DFT results

formula, symmetry, method, remark, result, lab value
tetragonal V2La2As2O3, I4/mmm, r2SCAN, -, largest atom-resolved magnetic moment 1.32 μB; saturation magnetisation μ_0M_s 0.00 T; abs(P(EF)) 0.0 %; energy of the lowest non-ferromagnetic order relative to the ferromagnetic state -17.2 meV per magnetic atom, -
orthorhombic cesium gadolinium chloride Cs2GdCl5, Cmcm, r²SCAN+rVV10, the magnetic order is undecided, largest atom-resolved magnetic moment 6.93 μB; saturation magnetisation μ_0M_s 0.00 T; energy of the lowest non-ferromagnetic order relative to the ferromagnetic state 0.0 meV per magnetic atom, -
Fe3GeTe2, P63/mmc, PBE, -, largest atom-resolved magnetic moment 2.45 μB; saturation magnetisation μ_0M_s 0.60 T; abs(P(EF)) 30 %; energy of the lowest non-ferromagnetic order relative to the ferromagnetic state 1 meV per magnetic atom, "ordered moment 1.625 μB (for Fe, saturation moment per Fe at 0 K), saturation moment per atom 0.7391 μB (2 K, vibrating-sample magnetometry)"
double perovskite ReCdBa2O6, -, r2SCAN, -, largest atom-resolved magnetic moment 0.45 μB; saturation magnetisation μ_0M_s 0.08 T; energy of the lowest non-ferromagnetic order relative to the ferromagnetic state 11 meV per magnetic atom, "ReCdBa2O6 (I4/m): saturation moment per atom 0.021 μB (polycrystal, 2 K, magnetometry at 7 T)"
MnSe, Cc, r2SCAN, -, largest atom-resolved magnetic moment 4.25 μB; saturation magnetisation μ_0M_s 0.38 T; energy of the lowest non-ferromagnetic order relative to the ferromagnetic state -231 meV per magnetic atom, -
BeMnCl4, Cmcm, r²SCAN+U, -, largest atom-resolved magnetic moment 4.47 μB; saturation magnetisation μ_0M_s 0.00 T; energy of the lowest non-ferromagnetic order relative to the ferromagnetic state -2 meV per magnetic atom, -
hexagonal Sm-Mn-Sn compound SmMn6Sn6, P6/mmm, r2SCAN, 4f moments left out; the magnetic order is undecided, largest atom-resolved magnetic moment 3.79 μB; saturation magnetisation μ_0M_s 0.95 T; abs(P(EF)) 25 %; energy of the lowest non-ferromagnetic order relative to the ferromagnetic state 2 meV per magnetic atom, "SmMn6Sn6 (Immm): saturation moment per atom 1 μB (2 K, magnetization isotherms)"
tetragonal lutetium uranium nitride LuU2N3, I4/mmm, r2SCAN, the magnetic order is undecided, largest atom-resolved magnetic moment 1.46 μB; saturation magnetisation μ_0M_s 0.00 T; abs(P(EF)) 0.0 %; energy of the lowest non-ferromagnetic order relative to the ferromagnetic state -1 meV per magnetic atom, -
hexagonal rubidium tetrafluoroferrate(III), P-6m2, r²SCAN+U, -, largest atom-resolved magnetic moment 3.93 μB; saturation magnetisation μ_0M_s 0.00 T; energy of the lowest non-ferromagnetic order relative to the ferromagnetic state -52 meV per magnetic atom, -
tetragonal strontium iron molybdenum oxide Sr3FeMoO7, I4mm, r2SCAN, -, largest atom-resolved magnetic moment 3.71 μB; saturation magnetisation μ_0M_s 0.03 T; abs(P(EF)) 85 %; energy of the lowest non-ferromagnetic order relative to the ferromagnetic state -180 meV per magnetic atom, -
rhombohedral Ti-Mn-Co-Ga compound Ti2MnCo2Ga, R-3m, r2SCAN, the magnetic order is undecided, largest atom-resolved magnetic moment 2.52 μB; saturation magnetisation μ_0M_s 0.34 T; abs(P(EF)) 4 %, -
monoclinic vanadium sesquioxide, C2/m, r²SCAN+U, -, largest atom-resolved magnetic moment 1.58 μB; saturation magnetisation μ_0M_s 0.00 T; energy of the lowest non-ferromagnetic order relative to the ferromagnetic state -24 meV per magnetic atom, "V2O3 (C2/c): ordered moment 1.2 μB (for V, neutron diffraction)"
monoclinic thallium manganese chromium oxide TlMnCrO4, P21/m, r²SCAN+rVV10, the magnetic order is undecided, largest atom-resolved magnetic moment 2.55 μB; saturation magnetisation μ_0M_s 0.37 T; energy of the lowest non-ferromagnetic order relative to the ferromagnetic state -14 meV per magnetic atom, -
orthorhombic scandium manganese germanide Sc2Mn3Ge, Ama2, r2SCAN, -, largest atom-resolved magnetic moment 3.48 μB; saturation magnetisation μ_0M_s 0.00 T; abs(P(EF)) 0.0 %; energy of the lowest non-ferromagnetic order relative to the ferromagnetic state -68 meV per magnetic atom, -
rhombohedral Cr3Li3S4I4, R3m, r2SCAN, the magnetic order is undecided, largest atom-resolved magnetic moment 2.82 μB; saturation magnetisation μ_0M_s 0.31 T; energy of the lowest non-ferromagnetic order relative to the ferromagnetic state 0.0 meV per magnetic atom, -
triclinic Na2Fe(SO4)2·2H2O, P-1, r2SCAN, -, largest atom-resolved magnetic moment 3.43 μB; saturation magnetisation μ_0M_s 0.00 T; energy of the lowest non-ferromagnetic order relative to the ferromagnetic state -4 meV per magnetic atom, -